DFT results

| Formula | Space group | Case | Functional | Result |
|---|---|---|---|---|
| (331) YScCu4 surface | #216 | - | DFT (r2SCAN) | surface energy σ 1.37 J m-2 |
| Rb2BeZnP2 | Pmma | - | DFT (r2SCAN) | formation enthalpy -0.52 eV/atom |
| Ba2CaGa2N4 | #52 | - | r²SCAN+U, at the ground state's structure | Ce(III) 5d level depth below E_C (est.) 0.26 eV |
| NaLi2SrCaPN4 | #4 | site: Sr | an estimate of Ce³⁺'s light (r²SCAN+U ΔSCF and a learned potential's force constants) | estimated Ce³⁺ Stokes shift 0.37 eV; estimated PL linewidth of each Ce(III) doublet component at room temperature 247 meV |
| ordered BeTe0.75Se0.25 | #121 | - | r²SCAN+rVV10 | crystallographic density D_x 4.92 g/cc; energy relative to competing phases 22 meV per atom; energy of cohesion 3.78 eV/atom |
| (001) Zn3AsTe2 surface | #36 | - | DFT (r2SCAN) | surface energy σ 0.31 J m-2 |
| SiAsSe | #14 | - | r²SCAN+rVV10 | atomic volume 24.9 A^3/atom |
| Mg13InTe7Se7 | #146 | - | HSEsol | calculated VBM–CBM gap 1.57 eV |
| Cs2MgS3 | #14 | - | r²SCAN+rVV10 | atomic volume 32.4 A^3/atom |
| CuPb2Bi2 | P4/mnc | no spin | DFT (r2SCAN) | formation enthalpy 0.13 eV/atom |
| In8Ga6AlMoF32 | P-1 | - | DFT (r2SCAN) | formation enthalpy -2.60 eV/atom |
| Mg2Be8C5 | I4/mmm | (001) surface | DFT (r2SCAN) | surface energy σ 0.86 J m-2 |
| Sc2Nb3Si4 | #92 | - | DFT (r2SCAN) | formation enthalpy -0.87 eV/atom |
| Bi(IO3)3 | #14 | - | DFT (r2SCAN) | elastic shear modulus 20 GPa; modulus of elasticity 49 GPa |
| TiCuSi | #62 | - | DFT (r2SCAN) | net magnetization 0.00 μ_B/atom |
| NiC2O4 | P21/c | - | r²SCAN+U | net magnetization 0.00 μ_B/atom |